Simulation summary

According to DFT-r2SCAN, the indium aluminum oxide InAlO3 in P63/mmc (+2% biaxial strain in the (10-10) plane) has a min. optical phonon freq. at Γ (imag. as negative) of 92.03 cm⁻¹.

According to DFT-PBEsol, the cadmium ruthenium phosphide CdRuP2 in R3m has a density of states within about 0.2 eV of the Fermi energy of 0.806 states/eV per atom and a mean Fermi velocity ⟨v_F⟩ of 3.693 10⁵ m/s.

According to DFT-PBE, V2SiN2S2 in P-6m2 (remark: without LO-TO splitting) has a maximum zone-center phonon frequency (no LO-TO splitting) of 886 cm⁻¹.

At the DFT-PBEsol level, the platinum palladium silicide PtPdSi in Amm2 (+1.6% biaxial strain in the (001) plane, other dimensions held) shows an average nearest-neighbor distance of 2.454 Å, a minimum distance from Pd to its nearest neighbors of 2.400 Å and a distance from Pd to its farthest first-shell neighbor of 2.882 Å.

In the lab, GaAlO3 (alloy, R-3c) shows a band gap of 6.45 eV (film, XPS energy-loss onset). According to DFT-r2SCAN, GaAlO3 in R3m has a calculated band gap E_g of 3.68 eV.

According to DFT-PBEsol, the lithium chromium oxide Li2CrO2 in P-3m1 has a density of states within about 0.2 eV of the Fermi energy of 0.872 states/eV per atom, an electron spin polarization in an energy window around E_F of 88.35 % and a largest local spin magnetic moment μ_spin of 3.555 Bohr magnetons.

At the SevenNet-0 (machine-learned potential) level, Li2HgSiTe4 in I-42m (remark: without LO-TO splitting) shows a maximum zone-center phonon frequency (no LO-TO splitting) of 332 cm⁻¹.

At the revPBE level, the potassium gallium fluoride KGaF4 in I-4m2 shows a ΔH_f of -2.55 eV/atom.

According to DFT-PBEsol, the platinum cadmium antimonide PtCdSb3 in I4mm has a density of states within about 0.2 eV of the Fermi energy of 0.508 states/eV per atom.

At the DFT-PBE level, the barium cobalt tungsten sulfide Ba2CoWS6 in Fm-3m (at 8 GPa) (remark: doubtful) shows a density of states within about 0.2 eV of the Fermi energy of 0.353 states/eV per atom and an electron spin polarization in an energy window around E_F of -3.67 %.

At the DFT-r2SCAN level, H2SO3 in P1 shows a calculated band gap E_g of 5.82 eV.

According to DFT-r2SCAN, the aluminum cadmium indium oxide AlCd2InO5 in P63/mmc has a calculated band gap E_g of 0.73 eV.

According to DFT-PBEsol, SnN in Fm-3m has a density of states within about 0.2 eV of the Fermi energy of 0.455 states/eV per atom, a mean Fermi velocity ⟨v_F⟩ of 8.157 10⁵ m/s, a modulus of rigidity (Hill average) of 51.87 GPa, a Young's modulus (Voigt–Reuss–Hill average) of 139.1 GPa, an elastic constant C11 of 215.9 GPa and an elastic constant C12 of 110.6 GPa.

At the Tersoff (force field) level, GeSi2 in I-4m2 (+2% uniaxial strain along [001], other dimensions held) shows a min. optical phonon freq. at Γ (imag. as negative) of 150.2 cm⁻¹.

According to SevenNet-l3i5 (machine-learned potential), the lead titanium tin oxide Pb2TiSnO6 in Fm-3m has a min. optical phonon freq. at Γ (imag. as negative) of -108.2 cm⁻¹.

Experimentally, SrNbO3 (Pm-3m) has a = 4.02 Å (cubic perovskite). According to DFT-PBEsol, cubic perovskite SrNbO3 has a ρ of 5.848 g/cm3, an average nearest-neighbor distance of 2.176 Å, a lattice constant a of 4.018 Å and a ⟨d⟩ from the Nb site to its 6 NNs of 2.009 Å.

According to DFT-r2SCAN, a two-dimensional (2D) nanosheet of CdSeMoO6 (+3% biaxial strain in its plane) (remark: doubtful) has an electron effective mass of 5.88 m_e.

At the PW91 level, the cadmium zinc selenide Cd3ZnSe4 in P3m1 (+1.5% uniaxial strain along [11-20]) shows an electron effective mass of 0.07 m_e.

According to DFT-PBE, the hafnium tungsten carbide HfW4C5 in P-6m2 (remark: doubtful: it includes the strain energy of another functional's geometry) has a ΔH_f of -0.17 eV/atom.

According to DFT-PBE, a two-dimensional (2D) nanosheet of HfZrN2I2 has a calculated direct band gap of 1.988 eV.

According to MACE-MPA-0+D3(BJ) (machine-learned potential), Mo4S7Se in P3m1 has an elastic constant C44 of 10.43 GPa and a Voigt-Reuss-Hill Poisson ratio ν_VRH of 0.275.

At the AM05 level, the mercury chromium oxide Hg2CrO4 in C2/c (remark: doubtful: it includes the strain energy of another functional's geometry) shows a ΔH_f of -1.11 eV/atom.

According to DFT-PBE, Cs2TeBr3I3 in R3m (remark: doubtful) has a harmonic mean of the directional hole effective masses of 1.401 m_e.

At the SevenNet-0 (machine-learned potential) level, the lithium silver oxide LiAgO in P-42m shows a ΔH_f of -0.87 eV/atom.